Computed values

| crystal | space group | system | method | calculated band gap [eV] | observed |
|---|---|---|---|---|---|
| rutile-type ZrO2 (001) surface | P42/mnm | 4.9 Å thin film | HSE06@PBE | 4.36 | bulk ZrO2 (phase not stated): band gap 5.7 eV (approximate) |
| HfTiN2 (001) surface | Pmmn | 15.8 Å thin film | r²SCAN+D3(BJ)-ATM | 0.00 | - |
| HgCd2S2Se | P3m1 | - | HSE06+D3(BJ) | 1.17 | - |
| Janus SnSSe | P3m1 | two-dimensional crystal, thickness of 4 layers | PBE0@PBE | 1.77 | SnSSe (alloy, P-3m1): band gap 1.59 eV (nanostructure, diffuse reflectance) |
| Ga3Te2Se | Cm | - | HSE06@PBE | 1.19 | Ga3Te2Se (alloy, C2/m): band gap 1.78 eV (nanostructure, room-temperature photoluminescence) |
| RuCoPtNi (110) surface | P4mm | 3.7 Å thin film | DFT-PBEsol | 0.00 | - |
| LuInO3 | C2/m | - | PBE+D4 | 2.31 | - |
| vacancy-ordered double perovskite Cs2SnCl6 (111) surface | - | 18.6 Å thin film | DFT (LDA) | 2.49 | bulk Cs2SnCl6 (Fm-3m): optical gap 4.66 eV (diffuse reflectance) |